Calculated properties

## body-centered tetragonal indium
PBE results
atomic volume: 27.5 Å³/atom
observed: volume = 26.14 Å³/atom (diffraction)

## disilicon carbide (Imm2, #44)
PET-MAD-S 1.6 (machine-learned potential) results
atomic volume: 12.8 Å³/atom

## TbYAl$_8$ (Imm2, #44)
PET-OMat-S (machine-learned potential) results
atomic volume: 19.1 Å³/atom

## Ba$_2$HfPbO$_6$ (P4/mmm, #123)
SevenNet-l3i5 (machine-learned potential) results
atomic volume: 15.6 Å³/atom

## KAg$_2$AsO$_4$ (I$\bar{4}$2m, #121)
r2SCAN results
atomic volume: 15.3 Å³/atom
observed: volume = 15.42 Å³/atom (293 K, diffraction)

## δ-hafnium mononitride
LDA results
atomic volume: 11.1 Å³/atom
observed: volume = 11.53 Å³/atom (diffraction)

## ordered CdTe$_{0.25}$Se$_{0.75}$ (P$\bar{4}$3m, #215)
bond-order (force field) results
atomic volume: 29.1 Å³/atom

## rock-salt silver(I) chloride (Fm$\bar{3}$m, #225)
PBEsol results
atomic volume: 20.4 Å³/atom
observed: volume = 21.33 Å³/atom (diffraction)